Simulation summary

When chalcopyrite-type zinc tin antimonide is calculated with r2SCAN, the lattice constant a is 6.313 Å, the lattice constant c is 12.67 Å, the density is 5.624 g/cm³, the mean distance to the nearest neighbour is 2.693 Å and the shortest distance between two atoms is 2.645 Å. Experimentally, it has a = 6.273, c = 12.546 Å (chalcopyrite, 298 K) and a density of 5.752 g/cm³ (chalcopyrite, X-ray). When phosphorus incorporated on the carbon sublattice (site 2 of 2) in 4H-silicon carbide (1/16 substitution) is calculated with r2SCAN, the lattice constant a is 3.114 Å, the lattice constant c is 10.21 Å, the mean distance from the doped site to its 4 nearest neighbours is 2.169 Å and the change in volume per atom is 3.845 %. We ran PBE+D3(BJ) on Bi substituting for Te in Mo2S3Te [P3m1] (1 in 4) and found that its lattice constant a is 3.216 Å, its lattice constant c is 12.54 Å, its mean distance from the doped site to its 3 nearest neighbours is 2.902 Å and its change in volume per atom is -0.024 %. We ran PBEsol on MoHfN2 [P-6m2] and found that its lattice constant a is 2.978 Å, its lattice constant c is 5.500 Å, its density is 11.89 g/cm³, its mean distance to the nearest neighbour is 2.181 Å and its shortest distance between two atoms is 2.160 Å. We ran r2SCAN on zinc incorporated on the platinum sublattice in PdPtSi2 [Pmc21] (doped with 25% zinc) and found that its lattice constant a is 3.548 Å, its lattice constant b is 6.047 Å, its lattice constant c is 5.585 Å, its mean distance from the doped site to its 10 nearest neighbours is 2.655 Å and its change in volume per atom is 0.168 %. When Sn substituting for Ge in CaPd2Ge2 [I4/mmm] (1 in 10) is calculated with r2SCAN, the lattice constant a is 4.356 Å, the lattice constant c is 10.13 Å, the mean distance from the doped site to its 5 nearest neighbours is 2.665 Å and the change in volume per atom is 2.325 %. We ran PBEsol on Zn4MgO5 [R3m] and found that its lattice constant a is 3.228 Å and its lattice constant c is 39.39 Å. When Ta4GaSe8 [F-43m] is calculated with PBEsol, the lattice constant a is 10.34 Å, the density is 8.559 g/cm³, the mean distance to the nearest neighbour is 2.490 Å and the shortest distance between two atoms is 2.434 Å. As measured, it has a = 10.385 Å (cubic lacunar spinel, polycrystal, 298 K, X-ray diffraction). We ran PBE+D3(BJ) on 1T-hafnium disulphide [P-3m1] and found that its lattice constant a is 3.607 Å and its lattice constant c is 5.763 Å. Experimentally, it has a = 3.635 Å (CdI2 type). When Al6NbTi [Cmmm] is calculated with PBEsol, the lattice constant a is 5.396 Å, the lattice constant b is 8.570 Å and the lattice constant c is 5.395 Å. We ran r2SCAN on GaZnAu [P31m] and found that its lattice constant a is 7.246 Å and its lattice constant c is 3.299 Å. When neodymium mononitride (NdN) [Fm-3m] is calculated with PBE, the lattice constant a is 5.098 Å, the density is 7.934 g/cm³, the mean distance to the nearest neighbour is 2.549 Å and the mean distance from Nd to its 6 nearest neighbours is 2.549 Å. In the lab, it shows a = 5.14 Å (NaCl type, structure type probable) and a density of 7.69 g/cm³ (cubic, theoretical density). We ran PBEsol on PtZrSi2 [Pmn21] and found that its lattice constant a is 4.070 Å, its lattice constant b is 5.753 Å, its lattice constant c is 5.292 Å, its density is 9.177 g/cm³, its mean distance to the nearest neighbour is 2.575 Å and its shortest distance between two atoms is 2.511 Å. When fluorine incorporated on the oxygen sublattice in Hf3O [R-3c] (1/8 substitution) is calculated with PBE, the lattice constant a is 5.616 Å, the lattice constant c is 15.41 Å, the mean distance from the doped site to its 6 nearest neighbours is 2.347 Å and the change in volume per atom is 0.695 %. When Ti2LaKO6 [Amm2] is calculated with PBE, the lattice constant a is 7.857 Å, the lattice constant b is 5.585 Å and the lattice constant c is 5.606 Å. We ran PBE on half-Heusler PtTiGe and found that its lattice constant a is 5.988 Å, its density is 9.763 g/cm³, its mean distance to the nearest neighbour is 2.593 Å and its shortest distance between two atoms is 2.593 Å. When it is measured, a = 5.935 Å (powder, diffraction).